{"compound": "monoclinic BaCaAuO₂Cl", "space_group": "P2/m", "method": "DFT-HSE06", "isotropic shear modulus μ (Hill approximation) [GPa]": 19.06, "Hill-averaged Young's modulus [GPa]": 50.41, "mixing energy relative to Ba₂AuO₂Cl and Ca₂AuO₂Cl in the R3̄m structure [meV/atom]": 34.45, "Poisson's ratio (Hill)": 0.322, "longitudinal sound velocity vl (polycrystalline) [km s⁻¹]": 3.662, "transverse elastic wave velocity in the polycrystal [km s⁻¹]": 1.876}
{"compound": "orthorhombic Tm₂Ni₂Al(100) surface", "space_group": "Immm", "system": "4.1 Å film", "method": "DFT-PBEsol", "electronic density of states near the Fermi level (within about 0.2 eV) [states/eV per atom]": 3.637, "spin polarization around the Fermi energy [%]": -86.44, "highest spin magnetic moment among all atomic sites [Bohr magnetons]": 1.314}
{"compound": "tetragonal MgCd₄Se₅", "space_group": "I4̄", "method": "r2SCAN+D3(BJ)", "theoretical minimum direct energy gap [eV]": 1.458}
{"compound": "Sc2Te3", "space_group": "C2/m", "system": "(010) surface, 18.2 Å film", "method": "HSEsol", "theoretical band gap [eV]": 0.89}
{"compound": "monoclinic LiMgCl₂Br(010) surface", "space_group": "P2₁/m", "system": "9.4 Å film", "method": "WC", "electron affinity [eV]": 2.08}
{"compound": "NaDySe2", "space_group": "R-3m", "system": "(11-20) surface, 4.1 Å film", "method": "DFT-PBEsol", "highest spin magnetic moment among all atomic sites [Bohr magnetons]": 4.813}
{"compound": "CrFe2AlC", "space_group": "P4/mmm", "system": "Os substituting for Fe, 1 in 12", "method": "r2SCAN+rVV10", "electronic density of states near the Fermi level (within about 0.4 eV) [states/eV per atom]": 0.660, "spin polarization around the Fermi energy [%]": -32.53, "total magnetization of the cell [Bohr magnetons]": 33.39, "highest spin magnetic moment among all atomic sites [Bohr magnetons]": 2.329}
{"compound": "rhombohedral Mg₄Pt₂PdAu", "space_group": "R3̄m", "system": "Cu-on-Pt substitution (CuPt), 1 in 8", "method": "DFT-HSE06", "electronic density of states near the Fermi level (within about 0.4 eV) [states/eV per atom]": 0.274}
{"compound": "tetragonal TaPd", "space_group": "P4/nmm", "system": "Lu-on-Pd substitution (LuPd), 1 in 16", "method": "HSE03", "electronic density of states near the Fermi level (within about 0.4 eV) [states/eV per atom]": 0.562}
{"compound": "tetragonal LaAg₂Al₂(100) surface", "space_group": "P4/nmm", "system": "6.6 Å film", "method": "DFT-HSE06", "theoretical band gap [eV]": 0.00}
{"compound": "monoclinic Ni₃Ge₄", "space_group": "C2/m", "method": "DFT-HSE06", "electronic density of states near the Fermi level (within about 0.2 eV) [states/eV per atom]": 0.299}
{"compound": "rhombohedral InAl₆Sb₇", "space_group": "R3m", "system": "neutral vacant Al site (VAl) (site 6 of 6), 42-atom cell", "method": "DFT (LDA)", "remark": "doubtful: the moment doesn't fit the electron count, so bands are partly filled on this k-mesh", "total magnetization of the cell [Bohr magnetons]": 0.785, "highest spin magnetic moment among all atomic sites [Bohr magnetons]": 0.208}
{"compound": "monoclinic Sc₃InAl₂N₆", "space_group": "P2/m", "system": "neutral vacant Al site (VAl), 24-atom cell, from the pure elements", "method": "DFT-HSE06", "remark": "doubtful: it includes the strain energy of another functional's geometry", "formation energy E_f [eV]": 6.09}
{"compound": "Ca2Sc2AlZn7", "space_group": "Cmm2", "system": "close pair", "method": "HISS", "remark": "doubtful: it includes the strain energy of another functional's geometry", "defect pairing energy (negative when pairing is favourable) [eV]": -0.036}
{"compound": "rhombohedral Cd₂Hg₂STe₃", "space_group": "R3m", "method": "PET-MAD-S 1.6 (machine-learned potential)", "formation energy from the elements [eV/atom]": -0.38}
{"compound": "cubic Fr₃Bi(110) surface", "space_group": "Fm3̄m", "system": "6.6 Å film", "method": "r2SCAN+SOC", "vacuum work function [eV]": 1.92}
{"compound": "orthorhombic ScHfNi", "space_group": "Pnma", "method": "mBEEF", "remark": "doubtful: it includes the strain energy of another functional's geometry", "formation energy from the elements [eV/atom]": -0.41}
{"compound": "HfZrNi4", "space_group": "F-43m", "system": "neutral Ni vacancy, 24-atom cell", "method": "DFT-PBEsol", "electronic density of states near the Fermi level (within about 0.4 eV) [states/eV per atom]": 0.935}
{"compound": "tetragonal Ca₂Pd₃(101) surface", "space_group": "P4/mbm", "system": "10.7 Å film", "method": "MACE-MPA-0 (machine-learned potential)", "surface energy per unit area [J/m^2]": 0.79}
{"compound": "tetragonal V₂Ir₃Zn(110) surface", "space_group": "P4/mmm", "system": "7.9 Å film", "method": "DFT-HSE06", "remark": "doubtful: it includes the strain energy of another functional's geometry", "surface energy per unit area [J/m^2]": 2.82}
{"compound": "Ta5Ge", "space_group": "Cmmm", "method": "DFT (LDA)", "electronic density of states near the Fermi level (within about 0.4 eV) [states/eV per atom]": 0.820}
{"compound": "rhombohedral Sc₄CoPd₂Zn(101̄0) surface", "space_group": "R3̄m", "system": "4.0 Å film", "method": "AM05", "remark": "doubtful: it includes the strain energy of another functional's geometry", "surface energy per unit area [J/m^2]": 1.68}
{"compound": "tetragonal MgSc₂Zn", "space_group": "P4mm", "system": "neutral interstitial N (Nᵢ), 32-atom cell", "method": "DFT-HSE06", "electronic density of states near the Fermi level (within about 0.4 eV) [states/eV per atom]": 0.607}
{"compound": "tetragonal CrAu₈(110) surface", "space_group": "I4/mmm", "system": "12.2 Å film", "method": "DFT-PBEsol", "electronic density of states near the Fermi level (within about 0.2 eV) [states/eV per atom]": 0.378, "spin polarization around the Fermi energy [%]": 10.73, "highest spin magnetic moment among all atomic sites [Bohr magnetons]": 3.652}
{"compound": "monoclinic GaAlS₂Se", "space_group": "Cm", "method": "PET-OMat-S+D3(BJ) (machine-learned potential)", "formation energy from the elements [eV/atom]": -0.86}
{"compound": "tetragonal SrPdZnGa₂", "space_group": "I4̄m2", "system": "neutral Zn on the Pd site (ZnPd), 25-atom cell, from the pure elements", "method": "DFT-r2SCAN", "formation energy E_f [eV]": 0.65}
{"compound": "monoclinic Cu₂HgSnS₂Se₂", "space_group": "C2", "system": "neutral Sn on the Hg site (SnHg), 32-atom cell", "method": "DFT-r2SCAN", "mean radial displacement of the defect's first coordination shell (positive outward) [Å]": 0.120, "maximum atomic displacement in the host lattice [Å]": 0.440}
{"compound": "tetragonal Ni₃GeSe₄(100) surface", "space_group": "I4̄2m", "system": "8.1 Å film", "method": "vdW-DF-cx", "electronic density of states near the Fermi level (within about 0.2 eV) [states/eV per atom]": 0.747}
{"compound": "triclinic MoWO₆", "space_group": "P1", "method": "DFT-HSE06", "theoretical band gap [eV]": 2.81}
{"compound": "chalcopyrite silver aluminum selenide", "space_group": "I4̄2d", "method": "optB86b-vdW", "atomic volume [A^3/atom]": 24.7, "observed": "volume = 23.83 Å³/atom (diffraction)"}
{"compound": "trigonal InAl₂", "space_group": "P3̄m1", "method": "DFT (LDA)", "electronic density of states near the Fermi level (within about 0.4 eV) [states/eV per atom]": 0.424}
{"compound": "hexagonal Hf₅Ge₄", "space_group": "P6₃/mcm", "system": "neutral vacant Hf site (VHf) (8-fold site), 36-atom cell, Ge-rich", "method": "DFT-PBEsol", "formation energy E_f [eV]": 1.24}